We ran HSE06 on a 2D sheet of PtTe₂ and found that its calculated E_g^dir is 1.449 eV.
We ran HSE06@PBE on SnSiSe₄ in C2 (-1.5% (010) biaxial strain) and found that its calculated E_g^dir is 1.734 eV.
We ran PBEsol on NbTaY₂O₈ in C222 and found that its calculated E_g^dir is 2.086 eV.
When Ga₂TeSe in R3m (at 2 gigapascals) is calculated with HSE06@PBE, the calculated E_g^dir is 0.782 eV. Measurements on GaTe0.5Se0.5 (alloy, monoclinic, C2/m) find a band gap of 1.8 eV (nanostructure, photoluminescence).
When CuPt-ordered GaAlAs2 in R3m (+2.4% uniaxial strain along [0001]) is calculated with GW (G0W0@PBE), the calculated E_g^dir is 1.581 eV.
We ran PBE0@PBE on Zn₂CdMgSi₂O₈ in C2 (-1% (010) biaxial strain) and found that its calculated E_g^dir is 5.278 eV.
When Zn6S5Se in P3m1 is calculated with GLLB-SC, the calculated E_g^dir is 2.917 eV.
We ran HSE06@PBE on NaBeSb in P63/mmc (-2.4% biaxial strain in the (0001) plane, other dimensions held) and found that its calculated E_g^dir is 2.132 eV.
When Ga₄TeSe₂S in P3m1 (+3% (0001) biaxial strain) is calculated with HSE06 (remark: doubtful: the step to a band edge, which was taken from another method's bands, may not hold here), the calculated E_g^dir is 0.795 eV.
We ran GW (G0W0@PBE) on Rb₂S in Fm3̄m (using the K₂S cell parameters) and found that its calculated E_g^dir is 4.365 eV.
We ran B3LYP on Ti₂ZrBa₃O₉ in Pmm2 (ε_[010] = -2.4%, uniaxial) and found that its calculated E_g^dir is 4.419 eV.
When KI in P63/mmc (at 1 GPa) is calculated with HSE06@PBE, the calculated E_g^dir is 4.827 eV. In experiments on KI (rocksalt, Fm-3m) at ambient pressure, the band gap is 6.0 eV.
When Zn₂Hg₂S₃Se in P3m1 is calculated with HSE06, the calculated E_g^dir is 0.885 eV.
When PbAs₂O₆ in P3̄1m (at 7.5 gigapascals) is calculated with WC, the calculated E_g^dir is 2.666 eV.
We ran HSE06@PBE on GeBr₄ in P4̄3m and found that its calculated E_g^dir is 3.569 eV.
We ran LDA on MgKSb in P4/nmm and found that its calculated E_g^dir is 1.310 eV.
When 2H-SnS₂ (ε_[11̄00] = +1%, uniaxial) is calculated with PBEsol+D3, the calculated E_g^dir is 1.566 eV. Measurements on unstrained SnS2 (CdI2 type (C6), P-3m1) find a smallest direct gap of 2.88 eV (direct transition, optical absorption).
When BaSrHf2O6 in P4/mmm (-2% biaxial strain in the (001) plane) is calculated with PBE, the calculated E_g^dir is 3.881 eV.
We ran PW91 on Au₂NaKRb₄O₂ in P4/mmm (under biaxial strain of -4.5% in the (001) plane, other dimensions fixed) and found that its calculated E_g^dir is 0.249 eV.
We ran r²SCAN on CdSeO4 in Cmcm (+2.25% uniaxial strain along [100]) and found that its calculated E_g^dir is 2.965 eV.
We ran HSEsol on TiO₂ in P3₁21 (ε_[11̄00] = -0.8%, uniaxial) and found that its calculated E_g^dir is 5.049 eV. Experiment gives unstrained TiO2 (anatase, I41/amd) a smallest direct gap of 3.5 eV.
We ran PBEsol on GaInN₂ in P3m1 (shear strain of +3% between the [112̄0] and [11̄00] directions) (remark: doubtful: the gap is so narrow that the bands may be crossed or inverted) and found that its calculated E_g^dir is 0.096 eV. As measured, In0.5Ga0.5N (alloy, wurtzite, P63mc) has a band gap of 1.75 eV (film, 295 K, optical absorption).
When cubic SnK₂Br₆ in Fm3̄m (-1.5% (110) biaxial strain) is calculated with HSE06, the calculated E_g^dir is 2.214 eV.
When Cu₂CaO₂ in I4₁/amd (ε_[110] = -1.6%, uniaxial) is calculated with r²SCAN, the calculated E_g^dir is 1.654 eV.
We ran GW (G0W0@PBE) on GaB₃N₂As₂ in Pmm2 (at 8 gigapascals) and found that its calculated E_g^dir is 0.807 eV.
When Hf₂BiLiO₆ in R3 is calculated with AM05, the calculated E_g^dir is 3.174 eV.
We ran PBE0@PBE on Ge₃Si₃N₈ in P31c (+3% (0001) biaxial strain) and found that its calculated E_g^dir is 5.135 eV.
We ran PBE+D3(BJ) on Mg₂GeSiO₆ in R3 (-2% (0001) biaxial strain) and found that its calculated E_g^dir is 5.073 eV.
We ran PBE on tetragonal HfSrO₃ in I4/mcm (ε_[100] = +2.25%, uniaxial) and found that its calculated E_g^dir is 3.978 eV. When HfSrO3 (Pnma) is measured, the band gap is 6.1 eV (film, spectroscopic ellipsometry).
We ran PBE+D3(BJ) on Al₃InSb₄ in Amm2 and found that its calculated E_g^dir is 0.680 eV.
When reidite (ZrSiO4) in I41/a (+0.5% biaxial strain in the (001) plane) is calculated with WC, the calculated E_g^dir is 4.085 eV.
We ran r²SCAN0 on LaSc2AlN4 in P2/m and found that its calculated E_g^dir is 2.276 eV.